AlMn2Si2 (P-3m1)
functional: DFT-HSE06
remark: not the ground state
elastic constant C44: 5.26 GPa
largest spin moment on one atom: 2.967 μB

GaZnIr2 (P4/mmm)
functional: HISS+SOC
calculated band gap: 0.0 eV

V2W3C5 (P-6m2)
functional: optB86b-vdW
density of states within about 0.2 eV of the Fermi level: 0.548 states/eV per atom

In2PSb (R3m), lattice fixed to that of In2AsSb
functional: DFT-r2SCAN
mean distance to the nearest neighbour: 2.687 Å
mean distance from the P site to its 4 nearest neighbours: 2.672 Å

zincblende aluminium arsenide, under biaxial strain of -2% in the (111) plane
functional: DFT-PBEsol
lowest optical phonon at the zone centre (negative if imaginary): 362.2 cm⁻¹
mean electronic relative permittivity: 9.424
long-wavelength refractive index (mean over directions): 3.070
birefringence (extraordinary less ordinary index): 0.042
experimental value: unstrained AlAs (F-43m): electronic permittivity = 8.16; unstrained AlAs (zincblende, F-43m): refractive index = 3.178 (300 K)

GaIn4P3Sb2 (R3m), under biaxial strain of +0.8% in the (11-20) plane
functional: r2SCANh+SOC
volume: 28 Å³ per atom

RhMo4 (R-3m)
functional: DFT-r2SCAN
volume: 15 Å³ per atom

Pb2SrHf2O7 (I4/mmm)
functional: WC
volume: 15 Å³ per atom

NaLaLi2Cl6 (R3)
functional: r2SCAN+rVV10
volume: 23 Å³ per atom

Zn2HgTe3 (P3m1)
functional: DFT-r2SCAN
electron effective mass: 0.06 electron masses

Ag2Au2Ca (I4/mmm)
functional: MS-B86bl
calculated band gap: 0.0 eV

Bi2Li2O2SSe (P4mm)
functional: DFT-HSE06
calculated band gap: 2.1 eV

K4SSe (R-3m)
functional: DFT-PBEsol
electron effective mass: 0.33 electron masses

Al6GaP3As4 (C2/m)
functional: DFT-PBEsol
lowest optical phonon at the zone centre (negative if imaginary): 65.78 cm⁻¹

HgPbS2 (Amm2), lattice fixed to that of PbSnS2
functional: r2SCAN+rVV10
mean distance to the nearest neighbour: 2.691 Å
mean distance from the Hg site to its first shell of neighbours: 2.540 Å

Zr2S (P6_3/mmc)
functional: HSEsol
lowest optical phonon at the zone centre (negative if imaginary): 87.58 cm⁻¹